Formula, Symmetry, Case, Method, Result, experiment
Co₂KF₆, F4̄3m, transition: Curie, "r²SCAN+U fit to orders, mean field", mean-field Curie temperature from energy mapping 430 K, -
Rb2PtAu2, Immm, -, r2SCAN, ΔHf -0.23 eV atom⁻¹, -
S₂O₂Cl₆, C2/m, -, r²SCAN+D4, energy above the lowest-energy combination of other phases 17 meV/atom, -
CdLi₂SiS₄, I4̄, -, HSEsol, energy above the lowest-energy combination of other phases 10 meV/atom, -
WU₂CaO₁₀, P1, -, r2SCAN, bulk modulus B 84 GPa, -
Sn₂ZnCuEu₂, P3m1, -, r2SCAN, "site magnetic moment (max.) 6.79 μB; saturation magnetisation μ_0M_s 0.00 T; magnitude of the spin polarization at the Fermi level 0.0 %; lowest energy among non-FM spin configurations, referenced to FM -13 meV per magnetic atom", -
SnAl₅Ba₅, P6̄m2, -, r2SCAN, magnetic moment 0.00 μB/atom, -
MgNiTc2O6, R3, -, r²SCAN+U, magnetic moment 0.00 μB/atom, -
CdTl₃F₅, P4/nmm, -, HSE06, calculated E_gap 3.61 eV, -
KBrO₃ (potassium bromate), R3m, -, HSE06, calculated minimum direct energy gap 5.17 eV, -
scheelite-type lithium yttrium molybdate, I4̄, -, r2SCAN, magnetic moment 0.00 μB/atom, -
chalcopyrite magnesium silicon phosphide, -, -, r²SCAN+rVV10, magnetic moment 0.00 μB/atom, -
K2LiInF6, Fm-3m, -, DD-r²SCANH with spin-orbit coupling, calculated E_gap 11.51 eV, -
RuCoBa₂O₆, P6₃mc, -, r²SCAN+U, calculated E_gap 1.33 eV, -
hieratite (potassium fluorosilicate), -, -, HSE06, calculated minimum direct energy gap 9.93 eV, "optical gap 9.6 eV (powder, 7.3 K, exciton peak in synchrotron VUV luminescence excitation spectrum)"
Zn₂NBr, I4̄2d, -, HSE06, magnetic moment 0.00 μB/atom, -
In₃Au₅Cu₂Pd₂, P4/mmm, -, r2SCAN, bulk modulus B 131 GPa, -
NbCoBa₂O₆, P4/mbm, -, r²SCAN+U, calculated minimum direct energy gap 1.60 eV, -
ZnWO₄ (zinc tungstate), Cmcm, -, PBE, magnetic moment 0.00 μB/atom, -
KCsTe, Pbca, -, HSE06, calculated minimum direct energy gap 2.81 eV; bandgap calculated with spin–orbit coupling (SOC) 2.62 eV, -
HgCs₂GeO₄, C2, -, r²SCAN+rVV10, calculated E_gap 2.67 eV, -
Cu₂KF₆, I4₁md, -, r2SCAN, mass per unit volume 3.60 g/cm^3; cohesive energy Ec 3.64 eV atom⁻¹; electronic density of states at the Fermi level N(EF) 0.123 per eV per atom, -
tetragonal YOCl, P4/nmm, -, r²SCAN+D4, mean atomic volume 16.7 Å3/atom, volume 16.75 Å³/atom (diffraction)
HgRu₂Np₃, P4/mmm, -, PBE, "site magnetic moment (max.) 4.09 μB; saturation magnetisation μ_0M_s 0.60 T; magnitude of the spin polarization at the Fermi level 47 %; lowest energy among non-FM spin configurations, referenced to FM -9 meV per magnetic atom", -